Computed values

orthorhombic Mg3HgO4 (space group Pmn21) was studied in HSE06 hybrid DFT, where its HSE06 lattice thermal conductivity in the a direction at 300 K from the phonon BTE equals 11.31 W/(m K), its lattice thermal conductivity along the b axis at 300 K from the Boltzmann transport equation with HSE06 equals 10.20 W/(m K), its phonon thermal conductivity along c at 300 K from Boltzmann transport calculations with the HSE06 hybrid functional equals 14.18 W/(m K), its cutoff MFP giving half of the total lattice thermal conductivity at 300 K by the BTE with the HSE06 hybrid functional equals 94.2 nm, its average isotopically pure lattice thermal conductivity at 300 K (BTE, HSE06) equals 12.27 W/(m K) and its four-phonon scattering rate normalized to the total rate for heat-carrying phonons at 300 K (BTE at the HSE06 level) equals 14.6 %.
rhombohedral GaAlSb2 (space group R3m) was studied in HSE06 hybrid DFT, where its HSE06 lattice thermal conductivity in the a direction at 300 K from the phonon BTE equals 44.12 W/(m K), its lattice thermal conductivity along the b axis at 300 K from the Boltzmann transport equation with HSE06 equals 44.12 W/(m K), its phonon thermal conductivity along c at 300 K from Boltzmann transport calculations with the HSE06 hybrid functional equals 41.41 W/(m K), its cutoff MFP giving half of the total lattice thermal conductivity at 300 K by the BTE with the HSE06 hybrid functional equals 998.2 nm, its average isotopically pure lattice thermal conductivity at 300 K (BTE, HSE06) equals 44.19 W/(m K) and its four-phonon scattering rate normalized to the total rate for heat-carrying phonons at 300 K (BTE at the HSE06 level) equals 17.0 %.
cubic SrLa2O4 (space group Fd-3m) was studied in HSE06 hybrid DFT, where its HSE06 lattice thermal conductivity in the a direction at 300 K from the phonon BTE equals 7.82 W/(m K), its lattice thermal conductivity along the b axis at 300 K from the Boltzmann transport equation with HSE06 equals 7.82 W/(m K), its phonon thermal conductivity along c at 300 K from Boltzmann transport calculations with the HSE06 hybrid functional equals 7.82 W/(m K), its cutoff MFP giving half of the total lattice thermal conductivity at 300 K by the BTE with the HSE06 hybrid functional equals 95.8 nm, its average isotopically pure lattice thermal conductivity at 300 K (BTE, HSE06) equals 7.83 W/(m K) and its four-phonon scattering rate normalized to the total rate for heat-carrying phonons at 300 K (BTE at the HSE06 level) equals 4.8 %.
ZnIn2SnO6 (space group R3) was studied in HSE06 hybrid DFT, where its HSE06 lattice thermal conductivity in the a direction at 300 K from the phonon BTE equals 6.38 W/(m K), its lattice thermal conductivity along the b axis at 300 K from the Boltzmann transport equation with HSE06 equals 6.38 W/(m K), its phonon thermal conductivity along c at 300 K from Boltzmann transport calculations with the HSE06 hybrid functional equals 5.83 W/(m K), its cutoff MFP giving half of the total lattice thermal conductivity at 300 K by the BTE with the HSE06 hybrid functional equals 52.2 nm, its average isotopically pure lattice thermal conductivity at 300 K (BTE, HSE06) equals 6.24 W/(m K) and its four-phonon contribution to the total scattering rate of heat-carrying phonons at 300 K (HSE06) equals 11.1 %.
Within HSE06 hybrid DFT, monoclinic Na2HfTe3 (space group C2/m) is found to have a HSE06 lattice thermal conductivity in the a direction at 300 K from the phonon BTE of 0.81 W/(m K), a lattice thermal conductivity along the b axis at 300 K from the Boltzmann transport equation with HSE06 of 0.67 W/(m K), a phonon thermal conductivity along c at 300 K from Boltzmann transport calculations with the HSE06 hybrid functional of 0.52 W/(m K), a cutoff MFP giving half of the total lattice thermal conductivity at 300 K by the BTE with the HSE06 hybrid functional of 8.9 nm, an average isotopically pure lattice thermal conductivity at 300 K (BTE, HSE06) of 0.66 W/(m K) and a four-phonon scattering rate normalized to the total rate for heat-carrying phonons at 300 K (BTE at the HSE06 level) of 14.4 %.
triclinic Cu2Mg(PO4)2 (space group P1) was studied in HSE06 hybrid DFT (remark: without scattering by spins), where its HSE06 lattice thermal conductivity in the a direction at 300 K from the phonon BTE equals 7.80 W/(m K), its lattice thermal conductivity along the b axis at 300 K from the Boltzmann transport equation with HSE06 equals 5.49 W/(m K), its phonon thermal conductivity along c at 300 K from Boltzmann transport calculations with the HSE06 hybrid functional equals 6.45 W/(m K), its average isotopically pure lattice thermal conductivity at 300 K (BTE, HSE06) equals 6.59 W/(m K) and its BTE-calculated κ_latt in the direction of easiest heat flow at 300 K (DFT-HSE06) equals 8.48 W/(m K).
Within HSE06 hybrid DFT, rhombohedral Ba2Hf7O16 (space group R-3) is found to have a HSE06 lattice thermal conductivity in the a direction at 300 K from the phonon BTE of 3.97 W/(m K), a lattice thermal conductivity along the b axis at 300 K from the Boltzmann transport equation with HSE06 of 3.97 W/(m K), a phonon thermal conductivity along c at 300 K from Boltzmann transport calculations with the HSE06 hybrid functional of 5.97 W/(m K), a cutoff MFP giving half of the total lattice thermal conductivity at 300 K by the BTE with the HSE06 hybrid functional of 30.4 nm, an average isotopically pure lattice thermal conductivity at 300 K (BTE, HSE06) of 4.64 W/(m K) and a four-phonon scattering rate normalized to the total rate for heat-carrying phonons at 300 K (BTE at the HSE06 level) of 7.2 %.
Y2VO4(AsO4) (space group I-4m2) was studied in HSE06 hybrid DFT, where its HSE06 lattice thermal conductivity in the a direction at 300 K from the phonon BTE equals 7.75 W/(m K), its lattice thermal conductivity along the b axis at 300 K from the Boltzmann transport equation with HSE06 equals 7.75 W/(m K), its phonon thermal conductivity along c at 300 K from Boltzmann transport calculations with the HSE06 hybrid functional equals 11.06 W/(m K), its cutoff MFP giving half of the total lattice thermal conductivity at 300 K by the BTE with the HSE06 hybrid functional equals 28.1 nm, its average isotopically pure lattice thermal conductivity at 300 K (BTE, HSE06) equals 8.86 W/(m K) and its four-phonon scattering rate normalized to the total rate for heat-carrying phonons at 300 K (BTE at the HSE06 level) equals 5.6 %.
Within HSE06 hybrid DFT, orthorhombic Ba3Cu2O5 (space group Immm) (remark: without scattering by spins) is found to have a HSE06 lattice thermal conductivity in the a direction at 300 K from the phonon BTE of 4.33 W/(m K), a lattice thermal conductivity along the b axis at 300 K from the Boltzmann transport equation with HSE06 of 5.32 W/(m K), a phonon thermal conductivity along c at 300 K from Boltzmann transport calculations with the HSE06 hybrid functional of 3.74 W/(m K), an average isotopically pure lattice thermal conductivity at 300 K (BTE, HSE06) of 4.48 W/(m K) and a BTE-calculated κ_latt in the direction of easiest heat flow at 300 K (DFT-HSE06) of 5.32 W/(m K).
Within HSE06 hybrid DFT, Zr3O3N2 (space group Cmcm) is found to have a HSE06 lattice thermal conductivity in the a direction at 300 K from the phonon BTE of 16.37 W/(m K), a lattice thermal conductivity along the b axis at 300 K from the Boltzmann transport equation with HSE06 of 12.77 W/(m K), a phonon thermal conductivity along c at 300 K from Boltzmann transport calculations with the HSE06 hybrid functional of 17.90 W/(m K), a cutoff MFP giving half of the total lattice thermal conductivity at 300 K by the BTE with the HSE06 hybrid functional of 92.9 nm, an average isotopically pure lattice thermal conductivity at 300 K (BTE, HSE06) of 15.86 W/(m K) and a four-phonon scattering rate normalized to the total rate for heat-carrying phonons at 300 K (BTE at the HSE06 level) of 4.0 %.
Within HSE06 hybrid DFT, Y2ScN3 (space group P-3m1) is found to have a HSE06 lattice thermal conductivity in the a direction at 300 K from the phonon BTE of 12.77 W/(m K), a lattice thermal conductivity along the b axis at 300 K from the Boltzmann transport equation with HSE06 of 12.77 W/(m K), a phonon thermal conductivity along c at 300 K from Boltzmann transport calculations with the HSE06 hybrid functional of 12.04 W/(m K), a cutoff MFP giving half of the total lattice thermal conductivity at 300 K by the BTE with the HSE06 hybrid functional of 22.0 nm, an average isotopically pure lattice thermal conductivity at 300 K (BTE, HSE06) of 12.53 W/(m K) and a four-phonon scattering rate normalized to the total rate for heat-carrying phonons at 300 K (BTE at the HSE06 level) of 8.4 %.
Within HSE06 hybrid DFT, Ag2ZnSnS4 (space group I-4) is found to have a HSE06 lattice thermal conductivity in the a direction at 300 K from the phonon BTE of 1.51 W/(m K), a lattice thermal conductivity along the b axis at 300 K from the Boltzmann transport equation with HSE06 of 1.51 W/(m K), a phonon thermal conductivity along c at 300 K from Boltzmann transport calculations with the HSE06 hybrid functional of 1.38 W/(m K), a cutoff MFP giving half of the total lattice thermal conductivity at 300 K by the BTE with the HSE06 hybrid functional of 52.3 nm, an average isotopically pure lattice thermal conductivity at 300 K (BTE, HSE06) of 1.47 W/(m K) and a four-phonon scattering rate normalized to the total rate for heat-carrying phonons at 300 K (BTE at the HSE06 level) of 29.3 %.
marcasite-type RuSb2 (space group Pnnm) was studied in HSE06 hybrid DFT, where its HSE06 lattice thermal conductivity in the a direction at 300 K from the phonon BTE equals 26.59 W/(m K), its lattice thermal conductivity along the b axis at 300 K from the Boltzmann transport equation with HSE06 equals 27.78 W/(m K), its phonon thermal conductivity along c at 300 K from Boltzmann transport calculations with the HSE06 hybrid functional equals 30.46 W/(m K), its cutoff MFP giving half of the total lattice thermal conductivity at 300 K by the BTE with the HSE06 hybrid functional equals 65.4 nm, its average isotopically pure lattice thermal conductivity at 300 K (BTE, HSE06) equals 29.87 W/(m K) and its four-phonon scattering rate normalized to the total rate for heat-carrying phonons at 300 K (BTE at the HSE06 level) equals 4.2 %.
Within HSE06 hybrid DFT, Rb2Mn3Te4 (space group Ibam) (remark: without scattering by spins) is found to have a HSE06 lattice thermal conductivity in the a direction at 300 K from the phonon BTE of 0.68 W/(m K), a lattice thermal conductivity along the b axis at 300 K from the Boltzmann transport equation with HSE06 of 0.60 W/(m K), a phonon thermal conductivity along c at 300 K from Boltzmann transport calculations with the HSE06 hybrid functional of 0.36 W/(m K), an average isotopically pure lattice thermal conductivity at 300 K (BTE, HSE06) of 0.55 W/(m K) and a BTE-calculated κ_latt in the direction of easiest heat flow at 300 K (DFT-HSE06) of 0.68 W/(m K).
Within HSE06 hybrid DFT, monoclinic KGdCuO3 (space group C2/m) (remark: without scattering by spins) is found to have a HSE06 lattice thermal conductivity in the a direction at 300 K from the phonon BTE of 5.95 W/(m K), a lattice thermal conductivity along the b axis at 300 K from the Boltzmann transport equation with HSE06 of 7.61 W/(m K), a phonon thermal conductivity along c at 300 K from Boltzmann transport calculations with the HSE06 hybrid functional of 2.02 W/(m K), an average isotopically pure lattice thermal conductivity at 300 K (BTE, HSE06) of 5.18 W/(m K) and a BTE-calculated κ_latt in the direction of easiest heat flow at 300 K (DFT-HSE06) of 7.61 W/(m K).
Within HSE06 hybrid DFT, orthorhombic magnesium silicon nitride is found to have a HSE06 lattice thermal conductivity in the a direction at 300 K from the phonon BTE of 53.64 W/(m K), a lattice thermal conductivity along the b axis at 300 K from the Boltzmann transport equation with HSE06 of 61.18 W/(m K), a phonon thermal conductivity along c at 300 K from Boltzmann transport calculations with the HSE06 hybrid functional of 60.84 W/(m K), a cutoff MFP giving half of the total lattice thermal conductivity at 300 K by the BTE with the HSE06 hybrid functional of 215.6 nm, an average isotopically pure lattice thermal conductivity at 300 K (BTE, HSE06) of 61.25 W/(m K) and a four-phonon scattering rate normalized to the total rate for heat-carrying phonons at 300 K (BTE at the HSE06 level) of 2.1 %. In the lab, MgSiN2 (Pna21) shows a thermal conductivity of 23 W/(m K) (polycrystal, 300 K) and a thermal conductivity of 23 W/(m K) (ceramic, 300 K).
Within HSE06 hybrid DFT, Ba2GeP2 (space group P21/c) is found to have a HSE06 lattice thermal conductivity in the a direction at 300 K from the phonon BTE of 1.70 W/(m K), a lattice thermal conductivity along the b axis at 300 K from the Boltzmann transport equation with HSE06 of 1.77 W/(m K), a phonon thermal conductivity along c at 300 K from Boltzmann transport calculations with the HSE06 hybrid functional of 1.89 W/(m K), a cutoff MFP giving half of the total lattice thermal conductivity at 300 K by the BTE with the HSE06 hybrid functional of 32.3 nm, an average isotopically pure lattice thermal conductivity at 300 K (BTE, HSE06) of 1.81 W/(m K) and a four-phonon scattering rate normalized to the total rate for heat-carrying phonons at 300 K (BTE at the HSE06 level) of 6.2 %.
Within HSE06 hybrid DFT, orthorhombic manganese gallate (MnGa2O4) (space group Imma) (remark: without scattering by spins) is found to have a HSE06 lattice thermal conductivity in the a direction at 300 K from the phonon BTE of 15.26 W/(m K), a lattice thermal conductivity along the b axis at 300 K from the Boltzmann transport equation with HSE06 of 16.36 W/(m K), a phonon thermal conductivity along c at 300 K from Boltzmann transport calculations with the HSE06 hybrid functional of 17.15 W/(m K), an average isotopically pure lattice thermal conductivity at 300 K (BTE, HSE06) of 16.33 W/(m K) and a BTE-calculated κ_latt in the direction of easiest heat flow at 300 K (DFT-HSE06) of 17.15 W/(m K).
Within HSE06 hybrid DFT, tetragonal ZnBeSe2 (space group I-42d) is found to have a HSE06 lattice thermal conductivity in the a direction at 300 K from the phonon BTE of 17.92 W/(m K), a lattice thermal conductivity along the b axis at 300 K from the Boltzmann transport equation with HSE06 of 17.92 W/(m K), a phonon thermal conductivity along c at 300 K from Boltzmann transport calculations with the HSE06 hybrid functional of 18.18 W/(m K), a cutoff MFP giving half of the total lattice thermal conductivity at 300 K by the BTE with the HSE06 hybrid functional of 173.2 nm, an average isotopically pure lattice thermal conductivity at 300 K (BTE, HSE06) of 19.29 W/(m K) and a four-phonon scattering rate normalized to the total rate for heat-carrying phonons at 300 K (BTE at the HSE06 level) of 7.8 %.
triclinic CuMgP2O7 (space group P-1) was studied in HSE06 hybrid DFT (remark: without scattering by spins), where its HSE06 lattice thermal conductivity in the a direction at 300 K from the phonon BTE equals 4.32 W/(m K), its lattice thermal conductivity along the b axis at 300 K from the Boltzmann transport equation with HSE06 equals 4.72 W/(m K), its phonon thermal conductivity along c at 300 K from Boltzmann transport calculations with the HSE06 hybrid functional equals 3.30 W/(m K), its average isotopically pure lattice thermal conductivity at 300 K (BTE, HSE06) equals 4.23 W/(m K) and its BTE-calculated κ_latt in the direction of easiest heat flow at 300 K (DFT-HSE06) equals 5.57 W/(m K).
monoclinic Au3GeP7 (space group P21/m) was studied in HSE06 hybrid DFT (remark: without scattering by electrons; metallic, and in good metals electrons carry most of the heat; the lattice part leaves out scattering by electrons, so may be too high), where its HSE06 lattice thermal conductivity in the a direction at 300 K from the phonon BTE equals 1.79 W/(m K), its lattice thermal conductivity along the b axis at 300 K from the Boltzmann transport equation with HSE06 equals 1.34 W/(m K), its phonon thermal conductivity along c at 300 K from Boltzmann transport calculations with the HSE06 hybrid functional equals 1.50 W/(m K), its average isotopically pure lattice thermal conductivity at 300 K (BTE, HSE06) equals 1.60 W/(m K) and its BTE-calculated κ_latt in the direction of easiest heat flow at 300 K (DFT-HSE06) equals 2.01 W/(m K).
Within HSE06 hybrid DFT, triclinic copper metavanadate (CuV2O6) (space group P-1) (remark: without scattering by spins) is found to have a HSE06 lattice thermal conductivity in the a direction at 300 K from the phonon BTE of 6.12 W/(m K), a lattice thermal conductivity along the b axis at 300 K from the Boltzmann transport equation with HSE06 of 4.30 W/(m K), a phonon thermal conductivity along c at 300 K from Boltzmann transport calculations with the HSE06 hybrid functional of 3.85 W/(m K), an average isotopically pure lattice thermal conductivity at 300 K (BTE, HSE06) of 4.48 W/(m K) and a BTE-calculated κ_latt in the direction of easiest heat flow at 300 K (DFT-HSE06) of 6.51 W/(m K).
orthorhombic Sc2TiO5 (space group Cmcm) was studied in HSE06 hybrid DFT, where its HSE06 lattice thermal conductivity in the a direction at 300 K from the phonon BTE equals 9.54 W/(m K), its lattice thermal conductivity along the b axis at 300 K from the Boltzmann transport equation with HSE06 equals 8.49 W/(m K), its phonon thermal conductivity along c at 300 K from Boltzmann transport calculations with the HSE06 hybrid functional equals 9.61 W/(m K), its cutoff MFP giving half of the total lattice thermal conductivity at 300 K by the BTE with the HSE06 hybrid functional equals 37.2 nm, its average isotopically pure lattice thermal conductivity at 300 K (BTE, HSE06) equals 9.23 W/(m K) and its four-phonon scattering rate normalized to the total rate for heat-carrying phonons at 300 K (BTE at the HSE06 level) equals 7.0 %.
trigonal NiAs2O6 (space group P-31m) was studied in HSE06 hybrid DFT (remark: without scattering by spins), where its HSE06 lattice thermal conductivity in the a direction at 300 K from the phonon BTE equals 25.31 W/(m K), its lattice thermal conductivity along the b axis at 300 K from the Boltzmann transport equation with HSE06 equals 25.31 W/(m K), its phonon thermal conductivity along c at 300 K from Boltzmann transport calculations with the HSE06 hybrid functional equals 13.17 W/(m K), its average isotopically pure lattice thermal conductivity at 300 K (BTE, HSE06) equals 21.44 W/(m K) and its BTE-calculated κ_latt in the direction of easiest heat flow at 300 K (DFT-HSE06) equals 25.31 W/(m K).